First-principles data

DFT-PBE run on hexagonal ZrSiC2(10-10) surface (P63mc, no. 186), 5.9 Å thin film finished: surface energy = 1.36 J/m²
DFT-PBEsol run on CuBi (P63/mmc), (11-20) surface, 4.3 Å film finished: vacuum work function = 4.07 eV
DFT-PBE run on In4Ga2P3As3 (P1), neutral In-on-P antisite (site 2 of 3), 24-atom cell finished: average outward breathing displacement of the defect's nearest neighbours = 0.181 angstrom, maximum displacement of a host atom from its unrelaxed position = 0.232 angstrom
PBE+D3(BJ) run on CuAu-ordered GaAlAs2 (P-4m2), neutral Al vacancy, 32-atom cell finished: theoretical largest eigenvalue gap in the neighborhood of the Fermi level = 0.926 eV, theoretical energy of the lowest unoccupied state relative to the highest occupied state = 0.000 eV
RPBE run on monoclinic HfO2 (P21/c), (010) surface, 5.2 Å film (remark: doubtful: it includes the strain energy of another functional's geometry) finished: surface energy = 2.20 J/m²
PBE+D3(BJ) run on trigonal SnReS3Se (P3m1, no. 156) finished: lattice parameter along the a axis = 3.440 angstrom, c-axis lattice parameter = 11.87 angstrom
DFT (r2SCAN) run on Mg3Cd3S3Te2Se (P31m), neutral Te-on-S antisite, 36-atom cell, from the pure elements (remark: doubtful: it includes the strain energy of another functional's geometry) finished: defect formation enthalpy ΔH_f = 0.57 eV
r2SCAN+SOC run on orthorhombic VW3 (Cmmm, no. 65) finished: average DOS within approximately ±0.2 eV of the Fermi level = 0.446 states/eV per atom, ⟨v_F⟩ = 5.737 10⁵ m/s
DFT-PBE run on monoclinic Ga2Te2S (Cc, no. 9) finished: effective mass of electrons = 0.18 mₑ
DFT-PBEsol run on PtPd, thin film exposing the (101) face, ~14 Å thick ({111} of the parent cubic lattice), outermost Pt replaced by Ru finished: vacuum work function = 5.33 eV
AM05 run on L10 FeNi (P4/mmm) finished: magnetic moment = 1.58 Bohr magnetons per atom [measured: Fe0.5Ni0.5 (alloy, Fm-3m): saturation moment per atom = 1.65 μB (magnetisation)]
DFT-PBEsol run on AlAs, thin film exposing the (11-20) face, approximately 9 Å thick finished: vacuum work function = 5.11 eV
rSCAN run on NbSSe, 2D sheet finished: theoretical VBM–CBM gap = 0.00 eV
DFT (r2SCAN) run on monoclinic ordered Zr0.75Ti0.25PtSi (Pm, no. 6), substitutional palladium on the platinum site (PdPt) (site 4 of 4), 1 of 8 replaced (remark: doubtful: the average over energy may be far from the value at the Fermi level itself, and can even change the other way) finished: average DOS within approximately ±0.4 eV of the Fermi level = 0.293 states/eV per atom
r2SCAN+rVV10 run on tetragonal Re3Ir(100) surface (I4/mmm, no. 139), 5.8 Å thin film (remark: doubtful: it includes the strain energy of another functional's geometry) finished: surface energy = 4.28 J/m²
DFT (LDA) run on rock salt AlN(110) surface, 4.3 Å thin film (remark: doubtful: it includes the strain energy of another functional's geometry) finished: surface energy = 4.09 J/m²
PET-OMat-S (machine-learned potential) run on orthorhombic ordered Al0.75In0.25Sb0.5As0.5 (Pmm2, no. 25), neutral indium antisite on the arsenic site (InAs) (next to 2 Al and 2 In), 32-atom simulation cell, with respect to the elemental phases finished: defect formation enthalpy ΔH_f = 2.15 eV
PBEsol+D3(BJ) run on rhombohedral Sb2Se2Te (R3m, no. 160), 2D sheet, layer number N = 1 (remark: doubtful) finished: conduction band minimum below the vacuum level = 4.93 eV
DFT (r2SCAN) run on hexagonal LuThAl6(11-20) surface (P-6m2, no. 187), 12.6 Å thin film finished: surface energy = 1.39 J/m²
DFT-PBEsol run on trigonal ordered In0.5Sc0.5N (P3m1, no. 156), substitutional cadmium on the scandium site (CdSc), (0001)-oriented, in-plane biaxial strain of -1%, 1 of 9 sites doped finished: lattice parameter along the a axis = 3.500 angstrom, c-axis lattice parameter = 5.577 angstrom, doped-site bond distance d_avg, averaged over the 4 nearest neighbours = 2.235 angstrom, per-atom volume change ΔV/V_0 = 0.829 %
optB88-vdW run on BaZnOS (Cmcm), (100) surface, 5.9 Å film finished: theoretical VBM–CBM gap = 2.25 eV [measured: bulk BaZnOS (Cmcm): optical gap = 3.9 eV (give or take 0.3, at an unstated temperature, by diffuse-reflectance spectroscopy)]
PBE+D3(BJ) run on orthorhombic NaAlTe2 (Amm2, no. 38), substitutional bismuth on the tellurium site (BiTe) (4-fold site), 1 of 18 replaced finished: lattice parameter along the a axis = 3.894 angstrom, cell length b = 3.817 angstrom, c-axis lattice parameter = 14.94 angstrom, doped-site bond distance d_avg, averaged over the 4 nearest neighbours = 2.859 angstrom, per-atom volume change ΔV/V_0 = 0.584 %
DFT-PBE run on SiO2, (0001) film, about 9 Å thick finished: conduction band minimum below the vacuum level = 4.56 eV
PBEsol+D3 run on zinc-blende GaP (F-43m) finished: isotropic aggregate V_P = 6.175 km/s, isotropic aggregate V_S = 3.490 km/s, Debye temperature from elastic wave velocities = 423.6 K [measured: longitudinal speed of sound = 6.3 km/s, transverse speed of sound = 3.75 km/s, Debye temperature = 450 K (zincblende, 0 K)]
DFT-PBEsol run on orthorhombic HfNbVTiO8 (Pmmm, no. 47) finished: formation energy from the elements = -2.95 eV atom⁻¹
DFT-PBEsol run on orthorhombic Mg2Hg (Pnma, no. 62), neutral mercury self-interstitial (Hg(i)), magnesium-rich, 24 atoms/cell finished: defect formation enthalpy ΔH_f = 2.15 eV
PET-MAD-S 1.6 (machine-learned potential) run on orthorhombic TaWN2(100) surface (Imm2, no. 44), 5.8 Å thin film finished: surface energy = 2.42 J/m²
DFT (r2SCAN) run on LiSbSeS (Pm) finished: formation energy from the elements = -0.73 eV atom⁻¹
DFT-PBE run on rhombohedral Zr3Ge3N8 (R3, no. 146), neutral nitrogen vacancy (VN) (next to 3 Ge), 28-atom simulation cell, with respect to the elemental phases finished: defect formation enthalpy ΔH_f = 1.82 eV
DFT (r2SCAN) run on trigonal ordered Cd0.25Zn0.75O(11-20) surface (P3m1, no. 156), 4.9 Å thin film (remark: doubtful: it includes the strain energy of another functional's geometry) finished: surface energy = 1.03 J/m²
PET-MAD-S 1.6 (machine-learned potential) run on monoclinic AlGa5NP2As3 (Cm, no. 8) finished: G_Hill = 50.18 GPa, Young's modulus (Voigt–Reuss–Hill average) = 124.8 GPa, maximum phonon frequency at Γ (simulation cell) = 480.6 cm-1, Ga6NP2As3–Al6NP2As3 mixing energy (Cm endmembers as reference) = -24.42 meV/atom, Poisson's ratio from the Hill-averaged bulk and shear moduli = 0.244, theoretical Vickers hardness (H_v, empirical model) = 7.578 GPa
DFT-PBE run on monoclinic ordered Cd0.375Zn0.625S0.625Se0.375 (Cm, no. 8) finished: formation energy from the elements = -0.69 eV atom⁻¹